Computed values

At the r2SCAN+rVV10 level, LiAgIn₂Se₄ in I-4, no. 82 shows a volume of 26.7 A^3/atom.

At the r2SCAN meta-GGA level, La₄RhIn₃ in P4/mmm, no. 123 shows an E_form of -0.64 eV atom⁻¹.

According to r2SCAN+rVV10, CaLaCuTe₂Se in Cmcm, no. 63 has an average Bader volume per Ca atom of 15.2 Å^3, an average Bader volume per La atom of 21.9 Å^3, an average Bader volume per Cu atom of 16.2 Å^3, an average Bader volume per Te atom of 40.7 Å^3 and an average Bader volume per Se atom of 32.1 Å^3.

At the HSE06 hybrid DFT level, K2Li4UO6 in P-3m1 shows a computed band-gap energy of 4.01 eV.

At the r2SCAN meta-GGA level, La3Mg2Ga in Cmmm shows a Ga 4p orbital occupancy per atom of 2.1 and a DOS-weighted average of E − EF over occupied Ga 4p states of -1.31 eV.

At the r2SCAN meta-GGA level, Sc2Pt9In in P4/mmm shows an average interband contribution to Im(ε) in the 800–2500 nm range of 33.

At the r2SCAN+rVV10 level, Tl₂PtCl₆ in Fm-3m, no. 225 shows an electron band mass of 0.65 mₑ.

At the r2SCAN meta-GGA level, Sr2V(PO4)3 in C2/c shows a volume of 13.2 A^3/atom.

According to r2SCAN meta-GGA, Ca₂Ag₃In₂ in C2/m, no. 12 has an ε2^inter(3 eV) of 5.0 and an ε2^inter(5 eV) of 5.0.

According to r2SCAN meta-GGA, BaGa₂O(BO₃)₂ in R32, no. 155 has an E_form of -2.52 eV atom⁻¹.

At the HSE06 hybrid DFT level, YBi3Mo2O12 in C2/c shows a computed band-gap energy of 3.94 eV.

At the r2SCAN+U shifted to the HSE06 gap level, vonsenite (Fe₃O₂(BO₃)) shows a long-wavelength refractive index of 2.17, an ε_inf of 4.69, a refractive index n (λ = 589 nm) of 1.84, an optical anisotropy Δn in the long-wavelength limit of 0.214, a birefringence at 589 nm of 0.773 and a direct absorption onset at α = 1 μm⁻¹ of 1.55 eV.

According to r2SCAN+SOC, LuCoO3 perovskite in Pnma has a spin-splitting energy ΔE (VB) of 0.00 meV, a valence-band spin-splitting coefficient α of 0.00 eV Å, a magnitude of the conduction-band spin splitting of 0.00 meV and a conduction-band spin-splitting constant α of 0.00 eV Å.

At the r2SCAN meta-GGA level, Y₄Zr₂In₃N₃ in C2/c, no. 15 shows an In 5p orbital occupancy per atom of 2.2, a DOS-weighted average of E − EF over occupied In 5p states of -1.99 eV, a N 2p orbital occupancy per atom of 4.1 and a DOS-weighted average of E − EF over occupied N 2p states of -4.16 eV.

According to r2SCAN+SOC, C₂₄H₄₆Cl₂P₂Pd in P-1, no. 2 has a spin-splitting energy ΔE (VB) of 0.00 meV, a valence-band spin-splitting coefficient α of 0.00 eV Å, a magnitude of the conduction-band spin splitting of 0.00 meV and a conduction-band spin-splitting constant α of 0.00 eV Å.

At the r2SCAN meta-GGA level, Cu6TiVSe8 in P-4m2 shows a modulus of elasticity in shear of 20.4 GPa, a Young's modulus E of 51.3 GPa, a ν of 0.26, a density of 5.21 g/cm3, a bulk modulus of elasticity of 35.7 GPa and a universal elastic anisotropy (AU) of 0.25.

At the r2SCAN meta-GGA level, Pd₂AgGa₆ in C2/m, no. 12 shows a Pd 4d orbital occupancy per atom of 9.3, a DOS-weighted average of E − EF over occupied Pd 4d states of -3.56 eV, an Ag 4d orbital occupancy per atom of 9.7, a DOS-weighted average of E − EF over occupied Ag 4d states of -5.60 eV, a Ga 4s orbital occupancy per atom of 1.1 and a DOS-weighted average of E − EF over occupied Ga 4s states of -6.33 eV.

At the HSE06 hybrid DFT level, C₁₀H₂₀MgO₁₂ in P-1, no. 2 shows a computed band-gap energy of 4.25 eV.

At the r2SCAN meta-GGA level, La3ZnAl3Ge2 in P-62m shows a color coordinate L* of 81, a CIELAB a* of -1, a CIELAB b* of -1 and a C* of 1.

At the r2SCAN+rVV10 level, C₇H₈Cl₂O₄ in C2, no. 5 shows a volume of 10.9 A^3/atom. Measurements on it find a volume of 11.42 Å³/atom (100 K, diffraction).

According to r2SCAN+rVV10 shifted to the HSE06 gap, Pr₆RuBr₁₀ in P-1, no. 2 has a long-wavelength refractive index of 2.64, an ε_inf of 6.99, a refractive index n (λ = 589 nm) of 2.52, an optical anisotropy Δn in the long-wavelength limit of 0.248, a birefringence at 589 nm of 0.651 and a direct absorption onset at α = 1 μm⁻¹ of 0.73 eV.

According to r2SCAN+rVV10 shifted to the HSE06 gap, RbLi₂SbI₆ in R-3, no. 148 has a direct absorption onset at α = 1 μm⁻¹ of 3.36 eV, a computed absorption onset energy minus bandgap of 0.08 eV, a direct absorption onset at α = 10 μm⁻¹ of 3.37 eV, an optical absorption coefficient for vertical transitions at a wavelength of 589 nm of 0.00 per μm and an ideal solar conversion efficiency of a 0.5 micron thick PV cell without phonon-assisted absorption of 1.9 %.

At the r2SCAN meta-GGA level, SrPt2Ge2 in P4/nmm shows an ε2^inter(3 eV) of 6.5 and an ε2^inter(5 eV) of 5.9.

According to r2SCAN+U+rVV10, CsSrVBr₆ in P312, no. 149 has an E_form of -1.68 eV atom⁻¹.

At the r2SCAN+rVV10 level, IrS₂ in P-1, no. 2 shows an E_coh (SOC) of 4.74 eV atom⁻¹. In the lab, IrS2 (Pnma) shows a cohesive energy of 4.77 eV per atom.

According to r2SCAN meta-GGA, Sr₂Pd₃Au₄ in Fmmm, no. 69 has a Bader partial charge averaged over Sr sites of 1.42 e, a Bader partial charge averaged over Pd sites of -0.30 e and a Bader partial charge averaged over Au sites of -0.49 e.

According to r2SCAN meta-GGA, Hf₂TiIn in P4/mmm, no. 123 has a DOS at the Fermi level (SOC included) of 0.37 per eV per atom.

According to r2SCAN meta-GGA, KTl₂Np₃O₁₂ in R-3m, no. 166 has an energy separation ΔE to the next valence band of 0.61 eV.

According to r2SCAN meta-GGA, YHfRh₂ in P4/mmm, no. 123 has an ε2^inter(0.5 eV) of 48, an ε2^inter(0.75 eV) of 29, an ε2^inter(1 eV) of 23, an ε2^inter(1.25 eV) of 17, an ε2^inter(1.5 eV) of 13 and an ε2^inter(2 eV) of 11.

According to r2SCAN+rVV10, SrAgScTe₂Se in Cmcm, no. 63 has an electron band mass of 0.69 mₑ.

According to r2SCAN+U shifted to the HSE06 gap, VO₂ in Pnma, no. 62 has an a-axis refractive index at 589 nm of 2.48, an index of refraction along b at a wavelength of 589 nm of 2.51 and a refractive index for 589 nm light polarised parallel to the c-axis of 2.69. In experiments on VO2 (P21/c), the refractive index is 2.59.

According to r2SCAN shifted to the HSE06 gap, Pb₃CdF₈ in Pm-3m, no. 221 has a direct absorption onset at α = 10 μm⁻¹ of 6.04 eV, an optical absorption coefficient for vertical transitions at a wavelength of 589 nm of 0.00 per μm and an ideal solar conversion efficiency of a 0.5 micron thick PV cell without phonon-assisted absorption of 0.0 %.